Computed values

PtZrGe$_2$ (Pmn2$_1$, No. 31), +1.2% (010) biaxial strain by DFT-PBEsol → electronic DOS in a window of about ±0.2 eV centered on the Fermi energy 0.396 states/eV per atom, strain energy per atom 2.725 meV per atom, average of the two in-plane principal stresses (tension taken as positive) 2.249 GPa
potassium tetrachloropalladate (P4/mmm, No. 123) by DFT-r2SCAN (remark: without LO-TO splitting) → maximum zone-center phonon frequency (no LO-TO splitting) 323 cm^-1; vs observed: highest zone-centre phonon = 332 cm⁻¹ (powder, far-infrared spectrum)